Q: What does HSE give for intermetallic FeIn2 [Fmmm, #69] (remark: not the ground state)?
A: The net magnetic moment is 0.00 μB per atom.

Task: estimate the HSE result for AuAsS [Pnma, #62].
Answer: formation energy 0.02 eV per atom

Q: What does MACE-MPA-0 (machine-learned potential) give for intermetallic HfNbRuZn [I4/mmm, #139] (+3.38% [001]/[110] shear strain) (remark: doubtful: it relaxed to a cell whose proportions differ from the given one's by over 8%)?
A: The lowest optical phonon at the zone centre (negative if imaginary) is 70.95 cm⁻¹.

Q: What does r²SCAN give for ordered GaP0.6Sb0.4 [I-4m2, #119]?
A: The formation energy is -0.33 eV per atom.

Q: What does r²SCAN give for YLaAgCu [F-43m]?
A: The formation energy is -0.20 eV per atom.

Q: What does GGA-PBEsol give for RbNa2TeF [P4/mmm, #123]?
A: The mean electron effective mass is 0.23 electron masses.

Q: What does GGA-PBEsol give for ordered Ti0.5Hf0.5VN2 [P3m1, #156]?
A: The lowest optical phonon at the zone centre (negative if imaginary) is 125.1 cm⁻¹, the resistivity from phonons at 300 K (in the basal plane) is 77.60 μΩ cm, the resistivity from phonons at 300 K (along c) is 43.13 μΩ cm, the electron-phonon coupling constant λ is 0.959 and the electrons' mean free path at 300 K is 2.175 nm.

Task: estimate the GGA-PBEsol result for Ca2SnSb2 (calcium tin antimonide) [Immm, #71].
Answer: volume 28.5 Å³ per atom

Q: What does MACE-MPA-0+D3(BJ) (machine-learned potential) give for yttrium oxyiodide [R-3m, #166]?
A: The volume is 23.7 Å³ per atom.

Q: What does optB86b-vdW give for intermetallic CaRuZn [Imma, #74]?
A: The volume is 17.9 Å³ per atom.

Task: estimate the HSE12 result for Mn2PtGe (manganese platinum germanide) [P4/mmm, #123].
Answer: net magnetic moment 2.15 μB per atom

Q: What does r²SCAN give for BeZnCd4Se6 (beryllium zinc cadmium selenide) [Cm, #8]?
A: The static dielectric constant is 9.7.

Task: estimate the r²SCAN result for ordered Ba1.5Sr1.5OSe2 [C2, #5].
Answer: volume 28.6 Å³ per atom

Task: estimate the GGA-PBEsol result for CaMn2As2 (calcium manganese arsenide) [P21/m, #11] (remark: doubtful).
Answer: net magnetic moment 0.15 μB per atom

Q: What does GGA-PBEsol give for intermetallic TiZnBi [I4/mmm, #139] (+1.8% [110]/[001] shear strain) (remark: without LO-TO splitting)?
A: The highest zone-center phonon frequency is 262 cm⁻¹.

Task: estimate the GGA-PBEsol result for double perovskite Sr2AlTaO6 [Fm-3m] (at 10 GPa) (remark: without LO-TO splitting).
Answer: highest zone-center phonon frequency 918 cm⁻¹

Task: estimate the r2SCAN+rVV10 result for intermetallic Hf2MnIr [I4/mmm, #139].
Answer: density of states within about 0.4 eV of the Fermi level 0.225 states/eV per atom

Q: What does AM05 give for intermetallic LaGa2 [I41/amd, #141]?
A: The density of states within about 0.2 eV of the Fermi level is 0.725 states/eV per atom.

Q: What does MACE-MPA-0 (machine-learned potential) give for RbLi2ScAs2 (rubidium lithium scandium arsenide) [P-3m1, #164]?
A: The bulk modulus is 34 GPa.

Q: What does r2SCAN+D3(BJ) give for osmium tetroxide [I-42m, #121] (pressurized to 6 GPa)?
A: The volume is 12.6 Å³ per atom.
Experiment gives OsO4 (C2) at ambient pressure a volume of 16.43 Å³/atom (diffraction).

Task: estimate the GGA-PBEsol result for intermetallic Zr8Pt2AgAu [I4/mmm, #139] (-2.4% biaxial (100) strain at constant perpendicular cell length).
Answer: density of states within about 0.4 eV of the Fermi level 0.632 states/eV per atom, energy relative to the unstrained cell 22.52 meV/atom and mean in-plane stress, positive in tension -7.931 GPa

Task: estimate the GGA-PBEsol result for In2Al2S2TeSe [Pm].
Answer: mean electronic relative permittivity 11.23 and long-wavelength refractive index (mean over directions) 3.351

Task: estimate the r²SCAN result for gallium vanadate [F-43m, #216].
Answer: formation energy -2.29 eV per atom

Q: What does GGA-PBEsol give for intermetallic TiRu4 [I4/m, #87]?
A: The formation energy is -0.11 eV per atom.

Q: What does optB88-vdW give for Hf3TaS6Te2 [C2/m, #12]?
A: The formation energy is -1.48 eV per atom.

Q: What does HSE06+D3(BJ) give for NbIO4F2 [P1, #1]?
A: The shear modulus (Hill average) is 24.38 GPa, the Young's modulus (Hill average) is 54.81 GPa, the highest zone-centre vibration of the computed cell is 970.6 cm⁻¹, the Poisson's ratio (Hill average) is 0.124, the longitudinal speed of sound in a polycrystal is 3.546 km/s and the transverse speed of sound in a polycrystal is 2.323 km/s.

Task: estimate the LDA result for Ir2Ag5 [C2/m].
Answer: density of states within about 0.2 eV of the Fermi level 0.839 states/eV per atom

Task: estimate the HSE result for intermetallic TiMoCu [P4/nmm, #129] (under biaxial strain of -1.5% in the (100) plane).
Answer: calculated band gap 0.00 eV

Q: What does HSE give for intermetallic NbMoPd [P4/nmm, #129] (under biaxial strain of -1% in the (001) plane)?
A: The calculated band gap is 0.00 eV.

Q: What does r²SCAN give for RbLiZnF6 [P312] (-1.5% uniaxial strain along [0001]) (remark: without LO-TO splitting)?
A: The highest zone-center phonon frequency is 491 cm⁻¹.

Task: estimate the GGA-PBEsol result for RuCoPbO6 (ruthenium cobalt lead oxide) [P312, #149] (pressurized to 2 GPa).
Answer: density of states within about 0.2 eV of the Fermi level 0.419 states/eV per atom, spin polarisation near the Fermi level 37.82 % and largest spin moment on one atom 0.543 μB

Task: estimate the optPBE-vdW result for BaSeBr [Immm, #71].
Answer: calculated smallest direct gap 1.653 eV